DFT results

Within PET-OMat-S (machine-learned potential), PdAg₂Zn₂ [R3̄m] is found to have a bulk elastic modulus of 101 GPa. Within SevenNet-l3i5 (machine-learned potential), Ti3Ag3Co2 [R-3m] is found to have a bulk elastic modulus of 143 GPa. Within PBEsol, Fe₂WCSn [P4/mmm] (using the Fe₂CrCSn cell parameters) is found to have a bulk elastic modulus of 316 GPa. vanadium disilicide [I4/mmm] was studied in r2SCAN, where its bulk elastic modulus equals 186 GPa. Measurements on VSi2 (P6222) find a bulk modulus of 167.2 GPa (single crystal, Hill average of measured single-crystal elastic constants). KRb₅Ag₂Br₄ [C2/m] was studied in r2SCAN, where its bulk elastic modulus equals 12 GPa. Within AM05, CuInBr4 [I-4] is found to have a bulk elastic modulus of 5 GPa. TiNbPd₄ [C2/m] was studied in PBEsol, where its bulk elastic modulus equals 203 GPa. hR3-calcium disilicide was studied in PBEsol, where its bulk elastic modulus equals 65 GPa.